Q: What does DFT-PBEsol give for La2PtTiS6 (Fm-3m, cubic)?
A: The cell volume per atom is 20.5 Å3/atom.

Task: estimate the DFT-PBEsol result for TiSO5 (Pnma, orthorhombic).
Answer: cell volume per atom 13.7 Å3/atom
In the lab, it shows a volume of 12.95 Å³/atom (298 K, diffraction).

Task: estimate the DFT-PBEsol result for CuAl3 (R-3m, rhombohedral).
Answer: cell volume per atom 14.8 Å3/atom

Task: estimate the DFT-r2SCAN result for TiO2(B).
Answer: cell volume per atom 11.9 Å3/atom
Experimentally, TiO2 (P42/mnm) has a volume of 10.41 Å³/atom (diffraction).

Task: estimate the PET-MAD-S 1.6 (machine-learned potential) result for Na2CdGe (F-43m, cubic).
Answer: cell volume per atom 21.2 Å3/atom

Task: estimate the MACE-MPA-0 (machine-learned potential) result for YAg2 (P6/mmm).
Answer: cell volume per atom 22.5 Å3/atom

Task: estimate the MACE-MPA-0 (machine-learned potential) result for wurtzite MgS.
Answer: cell volume per atom 23.2 Å3/atom
As measured, MgS (Fm-3m) has a volume of 17.61 Å³/atom (diffraction).

Q: What does DFT (LDA) give for BaTiAg2Sb4 (P4mm, tetragonal)?
A: The cell volume per atom is 24.2 Å3/atom.

Q: What does PET-OMat-S (machine-learned potential) give for TiBiAl2O6 (R3, rhombohedral)?
A: The cell volume per atom is 10.6 Å3/atom.

Task: estimate the MEAM (force field) result for B1 TiC (under biaxial strain of +1% in the (111) plane).
Answer: cell volume per atom 10.9 Å3/atom
Experimentally, unstrained TiC (Fm-3m) has a volume of 10.13 Å³/atom (diffraction).

Task: estimate the RPBE result for PbGe (F-43m).
Answer: cell volume per atom 34.8 Å3/atom

Task: estimate the DFT (LDA) result for Ge7C (C2/m, monoclinic) (under biaxial strain of +1.5% in the (001) plane).
Answer: cell volume per atom 20.1 Å3/atom